Calculated properties

In the lab, AgInSe2 (I-42d) shows a volume of 27.27 Å³/atom (diffraction). According to PET-MAD-S 1.6 (machine-learned potential), AgInSe2 (R-3m) has a volume of 22.5 Å³ per atom.